Calculated properties

Formula, Space group, Case, Method, Electron effective mass m* [m_e], experiment
Cd3Mg4O7, Imm2, -, DFT-r2SCAN, 0.28, -
defect chalcopyrite cadmium selenogallate, -, -, DFT-r2SCAN, 0.17, "electron mass = 0.14 m_e (single crystal, 13 K, analysis of measured exciton spectra)"
Li6S2HBr, C2, -, DFT-PBEsol, 0.50, -
CuInGeS4, I-4, +1.2% biaxial strain parallel to (001), DFT (LDA), 0.19, -
Cs2PbGeI6, P4/mmm, -, DFT (LDA), 0.16, -
LaYLu2O6, Pm, uniaxially strained by +1% along [100], DFT-r2SCAN, 0.64, -
BaPbZr2O6, Pm, -, DFT-PBE, 0.71, -
HgCl, I4/mmm, -, LDA (VWN), 0.55, -